Simulation summary

Formula; Symmetry; Case; lab value; Theory; Remark; Result
rhombohedral Ga1 Ge3 Rh4; R3; fixed Fe4GaGe3 cell; -; r2SCAN; -; density of states within about 0.2 eV of the Fermi energy 0.472 states/eV per atom
trigonal Au2 Co7; P-31m; -; -; HSE12s; -; "density of states within about 0.2 eV of the Fermi energy 0.185 states/eV per atom; spin polarization near EF -1.88 %; maximum site-projected spin moment 2.377 Bohr magnetons"
rhombohedral Co1 F6 Sr1; R-3m; -; -; PBEsol; -; "density of states within about 0.2 eV of the Fermi energy 0.773 states/eV per atom; spin polarization near EF -99.97 %; maximum site-projected spin moment 0.734 Bohr magnetons"
Co2Pt2Ni; Imm2; -2.25% biaxial strain in the (001) plane; -; TM; -; "density of states within about 0.2 eV of the Fermi energy 1.010 states/eV per atom; spin polarization near EF -59.78 %; maximum site-projected spin moment 1.854 Bohr magnetons"
Hf2MoSe6; C2/m; -; -; r2SCAN+rVV10; -; "density of states within about 0.2 eV of the Fermi energy 0.348 states/eV per atom; spin polarization near EF 85.30 %; maximum site-projected spin moment 1.832 Bohr magnetons"
monoclinic Co1 Ge2 Ir1; P21; +1.6% uniaxial strain parallel to [001]; -; optB88-vdW; -; density of states within about 0.2 eV of the Fermi energy 0.375 states/eV per atom
CaPtAl2; Cmcm; -; -; PBEsol; -; density of states within about 0.2 eV of the Fermi energy 0.408 states/eV per atom
orthorhombic Hf3 N2 Ti1; Amm2; +1% biaxial (001) strain at constant perpendicular cell length; -; PBEsol; -; "density of states within about 0.2 eV of the Fermi energy 0.450 states/eV per atom; energy difference ΔE with respect to the unstrained lattice 4.542 meV/atom; mean in-plane normal stress in the tension-positive convention 5.109 GPa"
monoclinic Ni1 P6 Sr1; C2/m; -; -; WC; -; density of states within about 0.2 eV of the Fermi energy 0.084 states/eV per atom
tetragonal Cu1 Mg1 Se4 Zn2; I-42m; +2% uniaxial strain parallel to [100]; -; PBEsol; doubtful: the average over energy may be far from the value at the Fermi level itself, and can even change the other way; density of states within about 0.2 eV of the Fermi energy 0.612 states/eV per atom
hexagonal Au5 La1; P6/mmm; -; -; PBEsol+SOC; -; density of states within about 0.2 eV of the Fermi energy 0.458 states/eV per atom
CoPtGeSi3; R3m; -; -; r2SCAN-L; -; density of states within about 0.2 eV of the Fermi energy 0.229 states/eV per atom
rhombohedral Mo2 Nb3 Ru2; R-3m; -; -; optB86b-vdW; -; density of states within about 0.2 eV of the Fermi energy 0.953 states/eV per atom
BaSmPt4; F-43m; -; -; PBEsol+SOC; -; "density of states within about 0.2 eV of the Fermi energy 2.360 states/eV per atom; maximum site-projected spin moment 5.409 Bohr magnetons; largest orbital moment magnitude on any atom 2.160 Bohr magnetons"
SrCaPt4Sb4; P4mm; +4.5% biaxial strain in the (001) plane, other dimensions held; -; PBEsol; doubtful; "density of states within about 0.2 eV of the Fermi energy 0.528 states/eV per atom; energy difference ΔE with respect to the unstrained lattice 51.32 meV/atom"
tetragonal Sb1 Te1 U1; P4/nmm; -; ordered moment = 1.93 μB (tetragonal P4/nmm, single crystal, for U, magnetization); HSE06; -; "density of states within about 0.2 eV of the Fermi energy 0.406 states/eV per atom; spin polarization near EF 49.09 %; maximum site-projected spin moment 2.618 Bohr magnetons"